Computed values

Experiment gives CuSmP2 (I4/mmm) a volume of 17.90 Å³/atom (diffraction). r2SCAN meta-GGA gives CuSmP<sub>2</sub> in I4/mmm a volume of 18 Å³ per atom. r2SCAN+rVV10 gives TaZr<sub>3</sub>Se<sub>8</sub> in R-3m a volume of 25 Å³ per atom. r2SCAN+U predicts that ilmenite-type MnNiO<sub>3</sub> in R-3 has a volume of 9 Å³ per atom. r2SCAN meta-GGA predicts that Sc<sub>2</sub>SiTe in R-3m has a volume of 23 Å³ per atom. Experimentally, Na5ReO6 (C2/m) has a volume of 10.83 Å³/atom (diffraction). r2SCAN meta-GGA predicts that Na5ReO6 in C2/m has a volume of 12 Å³ per atom. r2SCAN meta-GGA gives Pd<sub>2</sub>RaP<sub>4</sub> in I4/mmm a volume of 20 Å³ per atom. r2SCAN meta-GGA predicts that Al<sub>2</sub>SbP in I-42d has a volume of 25 Å³ per atom. In the lab, WO3 (P4/nmm) shows a volume of 13.83 Å³/atom (diffraction). r2SCAN meta-GGA predicts that α-tungsten trioxide in P4/nmm has a volume of 14 Å³ per atom.